First-principles data

Calculations on In3GaO6 [No. 146] (-2% biaxial strain in the (0001) plane) with PBE yield an avg. in-plane stress (+ = tension) of -6.749 GPa.
Calculations on wurtzite indium monoantimonide (+1% biaxial strain in the (11-20) plane) with LDA yield a strain energy per atom of 1.740 meV atom⁻¹ and an avg. in-plane stress (+ = tension) of 0.849 GPa.
With r2SCAN, we obtain for iron(III) tellurate [No. 136] a maximum spin magnetic moment on a single atom of 4.110 μB. In the lab, Fe2TeO6 (P42/mnm) shows an ordered moment of 4.19 μB (powder, for Fe, 4.2 K, neutron diffraction).
Calculations on Sr2HfSnO6 [No. 87] (-1% uniaxial strain along [110]) with r2SCAN yield a calculated minimum direct band gap of 4.636 eV.
Calculations on Ga4S3Te3 [No. 12] with r2SCAN yield a density of states N(E) averaged over approximately E_F ± 0.2 eV of 0.217 states/eV per atom.
With PBE+D3(BJ), we obtain for Ni3TeP3Cl3 [No. 146] (-0.8% uniaxial strain along [0001]) a unit-cell parameter a of 5.830 Å, a c of 19.93 Å, a ρ of 4.272 g/cm³, a mean nearest-neighbour distance of 2.255 Å, a d_min(Ni–first shell) of 2.121 Å and a longest Ni bond length in the first coordination shell of 2.413 Å.
Calculations on CdHgSTe [P3m1] with PBEsol yield a minimum optical phonon frequency ω_min at the Γ point (imaginary modes negative) of 21.69 cm⁻¹.
Calculations on K2SnGeCl6 [No. 6] (-0.75% biaxial strain in the (100) plane) with r2SCAN yield an atomic volume of 29.7 A^3/atom.
With r2SCAN, we obtain for Fe3SO6 [No. 146] (at 10 GPa) a density of states N(E) averaged over approximately E_F ± 0.2 eV of 0.549 states/eV per atom, a DOS spin polarization near E_F of -64.31 % and a maximum spin magnetic moment on a single atom of 3.845 μB.
With PBEsol, we obtain for a sheet of MoSTe (+3% biaxial strain in its plane) (remark: without LO-TO splitting) a highest optical phonon frequency at Γ of 402 cm⁻¹.
With r2SCAN+D3(BJ), we obtain for CdCl2 [R-3m] (+3% shear strain between [1-100] and [0001]) a calculated bandgap energy of 4.06 eV. Measurements on unstrained CdCl2 (R-3m) find a band gap of 6.4 eV (single crystal, near-normal-incidence reflectance).
Calculations on MgAl [No. 166] (-3% uniaxial strain along [1-100], other dimensions held) with PBE yield a density of states N(E) averaged over approximately E_F ± 0.2 eV of 0.396 states/eV per atom, a mean Fermi velocity ⟨v_F⟩ of 12.33 10⁵ m/s, a strain energy per atom of 5.171 meV atom⁻¹ and a stress along the uniaxial loading direction (positive for tension) of -2.981 GPa.